{"compound": "rhombohedral Ca4N2ClI", "space_group": "R-3m, #166", "method": "PBEsol+D3(BJ)", "volume [Å³ per atom]": 19.4}
{"compound": "Ca2HgNP", "space_group": "P4/mmm", "method": "rVV10", "volume [Å³ per atom]": 20.6}
{"compound": "cubic SnCuPdLu", "space_group": "F-43m, #216", "method": "r2SCAN meta-GGA", "volume [Å³ per atom]": 17.9}
{"compound": "rhombohedral AlZnPSe", "space_group": "R3m, #160", "system": "+2.4% biaxial strain parallel to (0001)", "method": "PET-OMAD-S (machine-learned potential)", "volume [Å³ per atom]": 22.0}
{"compound": "CuTl3As2Se2", "space_group": "P-4m2", "method": "GGA-PBEsol", "volume [Å³ per atom]": 27.7}
{"compound": "NbTiZnIn", "space_group": "P4mm", "method": "DFT-LDA", "volume [Å³ per atom]": 16.3}
{"compound": "α-MgSO4", "method": "PET-MAD-S 1.6 (machine-learned potential)", "volume [Å³ per atom]": 11.5, "experiment": "volume = 11.03 Å³/atom (300 K, diffraction)"}
{"compound": "rhombohedral NbLi3S3Te", "space_group": "R3m, #160", "system": "+1% biaxial strain parallel to (0001)", "method": "TM", "volume [Å³ per atom]": 27.8}
{"compound": "tetragonal Rh4TiZn3", "space_group": "P4/mmm, #123", "method": "GGA-PBEsol", "volume [Å³ per atom]": 13.3}
{"compound": "cubic AlOsMoLi", "space_group": "F-43m, #216", "system": "+2.4% biaxial strain parallel to (001)", "method": "PET-OMat-S (machine-learned potential)", "volume [Å³ per atom]": 14.3}
{"compound": "tetragonal Li2KRbSe2", "space_group": "P4mm, #99", "system": "-1.5% biaxial strain parallel to (110)", "method": "MACE-MPA-0 (machine-learned potential)", "volume [Å³ per atom]": 25.4}
{"compound": "hexagonal CoCN2", "space_group": "P63/mmc, #194", "system": "-2% biaxial strain parallel to (0001)", "method": "HSE06 hybrid DFT", "volume [Å³ per atom]": 8.6}